DFT results

| compound | symmetry | system | method | remark | result | lab value |
|---|---|---|---|---|---|---|
| (001) monoclinic NaO3Cl surface | P21/m | thickness t = 6.2 Å | revTPSS | - | computed direct gap Eg,dir 5.747 eV | - |
| PtPd5Si3 | Amm2 | neutral Si-on-Pt antisite, 36-atom cell | WC | - | electronic density of states near the Fermi level (within about 0.4 eV) 0.231 states/eV per atom | - |
| monoclinic Ge2BiSbTe5 | Cm | - | PET-OMat-S (machine-learned potential) | - | cell volume per atom 33 Å3/atom | - |
| trigonal ordered InSe0.5S0.5 | P3m1 | isolated sheet, 3-layer | PBE+D3(BJ) | doubtful | EA 4.8 eV | - |
| monoclinic ordered Ga0.75Al0.25Sb | Pm | neutral Al_Ga center (site 2 of 6), supercell of 32 atoms | r2SCAN0 | - | computed maximum gap around the Fermi energy 1.444 eV; computed HOMO-LUMO energy gap ΔEHL 1.444 eV | - |
| SiSn | F-43m | - | DFT-PBE | - | polycrystalline P-wave velocity 4.904 km s⁻¹; transverse acoustic velocity vT in polycrystalline form 2.920 km s⁻¹; Debye temperature ΘD from the average sound velocity 317.2 K | - |
| tetragonal YC2 | I4/mmm | Ca substituting for Y, 1 in 8 | DFT-PBEsol | - | substitutional energy 0.9 eV | - |
| Sn4S5Se3 | Pm | - | MACE-MPA-0+D3(BJ) (machine-learned potential) | - | cell volume per atom 23 Å3/atom | - |
| Sn2GeSi5 | Cm | neutral Sn vacancy (next to 1 Ge, 2 Si and 1 Sn), 32-atom cell | DFT-r2SCAN | - | computed HOMO-LUMO energy gap ΔEHL 0.000 eV | - |
| tetragonal ordered AlAs0.5P0.5 | P-4m2 | neutral As_P center, supercell of 32 atoms | DFT-PBE | - | mean radial shift ⟨Δr⟩ of the defect's first neighbours (negative if inward) 0.067 Å; maximum host-atom displacement 0.067 Å | - |
| trigonal GaCCl | P-3m1 | neutral Ga_i center, relative to the pure elements, supercell of 24 atoms | rev-vdW-DF2 | - | energy of formation 0.7 eV | - |
| tetragonal potassium acid fluoride | - | neutral V_K center, relative to the pure elements, supercell of 32 atoms | MS2 | doubtful: it includes the strain energy of another functional's geometry | energy of formation 7.1 eV | - |
| germanium(IV) oxide | - | film, in (001) orientation,, thickness ~9 Å, Te replacing the outermost O atoms | DFT-PBE | - | average nearest-neighbor distance ⟨dNN⟩ 1.930 Å; thickness t measured between outermost atomic centres 10.02 Å; distance from a substituted site to the nearest host atom in the film 2.859 Å | - |
| Cd3SSeTe | Imm2 | (100) surface, 4.4 Å film | PBE0@PBE | - | IP 6.3 eV | - |
| tetragonal ordered Hf0.75Zr0.25O2 | P-4m2 | Ti_Zr center, 1 of 4 replaced | PET-OMat-S (machine-learned potential) | - | substitutional energy 1.5 eV | - |
| rhombohedral GaInO3 | R3c | - | DFT-PBEsol | - | cell volume per atom 11 Å3/atom | GaInO3 (P63/mmc): volume = 11.42 Å³/atom (diffraction) |
| CdMnTe2 | P312 | - | DFT (LDA) | not the ground state; doubtful: it includes the strain energy of another functional's geometry | formation energy from the elements 0.1 eV atom⁻¹ | - |
| orthorhombic Mg2K2SbAs | Imma | - | DFT (LDA) | doubtful | direction-averaged hole mass mh (harmonic mean) 0.558 m_0 | - |
| monoclinic W2NbTaTe8 | Pm | - | DFT-PBEsol | - | cell volume per atom 25 Å3/atom | - |
| tetragonal copper monoxide | P42/mmc | - | DFT-PBEsol | - | formation energy from the elements -0.6 eV atom⁻¹ | CuO (C2/c): formation enthalpy = -155 kJ/mol (298 K, rounded value given as exercise data) |
| L11 PtCu | R-3m | - | AM05 | doubtful: it includes the strain energy of another functional's geometry | formation energy from the elements -0.1 eV atom⁻¹ | - |
| (010) orthorhombic ordered NiGe0.5Si0.5 surface | Pmn21 | thickness t = 10.5 Å | DFT-PBEsol | - | surface energy γ 1.9 J/m^2 | - |
| orthorhombic AlGaSrTe4 | I222 | Cs_Sr center, 1 of 4 replaced | RPBE | doubtful: it includes the strain energy of another functional's geometry | substitutional energy 1.9 eV | - |
| trigonal Al3GaN3P | P3m1 | - | DFT-PBE | - | electronic density of states near the Fermi level (within about 0.4 eV) 0.064 states/eV per atom | - |